| formula | symmetry | case | theory | remark | result | observed |
|---|---|---|---|---|---|---|
| Ga2O3 | R-3 | - | DFT-PBEsol | - | compression modulus 176 GPa | Ga2O3 (β, C2/m): bulk modulus = 202 GPa |
| C54 TiSi2 | Fddd | ε_biax = +3.6% in the (001) plane, all other strains zero | DFT-PBEsol | - | average distance from each atom to its closest neighbor 2.551 angstrom; minimum first-shell distance around Ti 2.561 angstrom; first-shell Ti bond distance (max.) 2.844 angstrom | - |
| rhombohedral CoB2SnO6 | R-3 | - | PBE+U | - | unit-cell parameter a 4.779 angstrom; unit-cell edge length c 15.12 angstrom | a = 4.723, c = 14.911 Å (300 K, powder X-ray diffraction) |
| tetragonal WGeSi | I4mm | +1% equibiaxial strain in (001) | PET-OMAD-S (machine-learned potential) | - | cell volume per atom 14.4 Å^3/atom | - |
| Nb3HfO8 | Imm2 | - | DFT-r2SCAN | - | cell volume per atom 12.0 Å^3/atom | - |
| antiperovskite Sc3InB | Pm-3m | at 3 gigapascals | LAK | - | density of electronic states g(E) within roughly 0.2 eV on either side of the Fermi level 0.841 states/eV per atom | - |
| trigonal CdHgZnSe3 | P3m1 | - | DFT-PBE | - | cell volume per atom 28.0 Å^3/atom | - |
| LuH2Cl | P6/mmm | - | DFT-PBE | - | elastic modulus C44 7.72 GPa; Poisson's ratio from the Hill-averaged bulk and shear moduli 0.295 | - |
| tetragonal GaBP2 | P-4m2 | - | DFT (LDA) | - | ΔHf -0.23 eV atom⁻¹ | - |
| cubic FeCoPd2 | Fm-3m | - | MACE-MPA-0 (machine-learned potential) | - | lowest Γ-point phonon frequency excluding acoustic modes (imaginary reported as negative) 118.9 cm^-1 | - |
| orthorhombic ordered W0.6Mo0.4Si2 | Fmmm | ε_[100] = +3%, uniaxial | DFT-PBEsol | - | first-shell Mo bond distance (max.) 2.661 angstrom; mean transverse strain ε_trans -0.369 % | - |
| LuAu2In | Fm-3m | -3% biaxial strain in the (001) plane | DFT-PBE | - | density of electronic states g(E) within roughly 0.2 eV on either side of the Fermi level 0.387 states/eV per atom; mean Fermi speed 8.579 10⁵ m/s; energy difference ΔE with respect to the unstrained lattice 6.312 meV atom⁻¹; half-trace of the in-plane stress tensor (compression negative) -1.695 GPa | - |
| monoclinic MnZnPI | Cm | +0.75% equibiaxial strain in (010) | BLYP | - | magnetization M 0.00 μB/atom | - |
| hexagonal ScCo3P2 | P6/mmm | strained +3.6% in shear between [1-100] and [0001] | DFT-PBE | - | average distance from each atom to its closest neighbor 2.325 angstrom; minimum first-shell distance around Sc 2.892 angstrom; first-shell Sc bond distance (max.) 3.429 angstrom | - |
| orthorhombic Ba2CaTi3O9 | Cmmm | strained +2.4% in shear between [001] and [100] | DFT-PBEsol | - | average distance from each atom to its closest neighbor 2.112 angstrom; minimum first-shell distance around Ti 1.942 angstrom; first-shell Ti bond distance (max.) 1.998 angstrom | - |
| GeSc2Se2Te2 | I-4m2 | - | DFT-PBE | doubtful | direction-averaged hole mass mh (harmonic mean) 0.285 mₑ | - |
| cubic PbS | Fm-3m | constrained to the PbSe lattice | GW (G0W0 from PBE) | - | calculated minimum vertical band gap 0.960 eV | unstrained PbS (rocksalt, Fm-3m): smallest direct gap = 0.41 eV (300 K, direct) |
| monoclinic Ni4AgCuSn2 | Pm | - | DFT-r2SCAN | doubtful: it includes the strain energy of another functional's geometry | ΔHf 0.02 eV atom⁻¹ | - |
| tetragonal LaB4 | P4/mbm | - | DFT (LDA) | - | cell volume per atom 10.8 Å^3/atom | volume = 11.21 Å³/atom (diffraction) |
| rhombohedral Li2Co3TaO8 | R-3m | - | DFT-r2SCAN | - | calculated minimum vertical band gap 1.740 eV | - |
| GeO2 | C2/c | +1% biaxial strain in the (001) plane | DFT-PBEsol | - | electron band mass 0.47 mₑ | - |
| orthorhombic PbBiFeTiO6 | Imm2 | ε_biax = -1.5% in the (100) plane, all other strains zero | DFT-r2SCAN | - | electron band mass 1.57 mₑ | - |
| PtNiGa2 | P4/mmm | - | DFT-PBE | - | lowest Γ-point phonon frequency excluding acoustic modes (imaginary reported as negative) 51.09 cm^-1 | - |
| TaSeTe | P-6m2 | - | DFT-PBEsol | - | density of electronic states g(E) within roughly 0.2 eV on either side of the Fermi level 0.995 states/eV per atom | - |